DFT results

Calculations on a Mn substitutional on Sc (MnSc) in 3R-CuScO<sub>2</sub> (1/13 substitution) with DD-RSH-CAM (remark: doubtful: the run may have ended in a false, metastable or unconverged electronic or spin state) yield a computed largest energy gap near the Fermi level of 2.069 eV, a computed electronic gap between occupied and empty levels of 0.000 eV and a max. atomic spin moment m<sub>s</sub> of 4.399 μB. Experiment gives undoped CuScO2 (3-layer polytype, R-3m) an optical gap of 3.88 eV (powder, UV-vis absorption spectra).